Computed values

1. PtS2 (P6_3/mmc): hybrid DFT (HSE06) calculated bandgap 0.00 eV [lab value: PtS2 (P-3m1): band gap = 0.95 eV]
2. InNbO4 (P-4m2), P = 2 GPa: PBE0@PBE calculated bandgap 4.68 eV
3. TiSiO4 (Cmmm), +1.5% (010) biaxial strain, out-of-plane dimension fixed: DFT-PBE calculated bandgap 1.11 eV
4. Li2FeTe2 (P-4m2), no spin: DFT-PBEsol calculated bandgap 0.00 eV
5. BaSrTi2O6 (Fm-3m), +4.5% shear strain between [110] and [001]: DFT-PBE calculated bandgap 1.67 eV [lab value: BaSrTi2O6 (alloy, Pm-3m): band gap = 3.46 eV (film, optical absorption edge)]
6. InGaAlAs3 (P3m1), +5.4% [0001]/[11-20] shear strain: GW (G0W0 from PBE) calculated bandgap 0.54 eV
7. Ga2AlP3 (P3m1), +1.2% shear strain between [11-20] and [1-100]: HSE06@PBE calculated bandgap 2.25 eV
8. Cs4NaLiSb2Cl12 (I4/mmm), -3% uniaxial deformation along [001], cell otherwise fixed: HSE06@PBE calculated bandgap 1.74 eV
9. HfSiO4 (P-4m2), P = 20 GPa: hybrid DFT (HSE06) calculated bandgap 4.08 eV [lab value: HfSiO4 (amorphous) at ambient pressure: band gap = 6.0 eV]
10. In3GaSe4 (P3m1), -2% uniaxial strain along [1-100]: PBE0@PBE calculated bandgap 1.76 eV
11. CdSn2Te3 (P-3m1): rSCAN calculated bandgap 0.00 eV
12. HfZrC2 (R-3m): DFT-PBE calculated bandgap 0.00 eV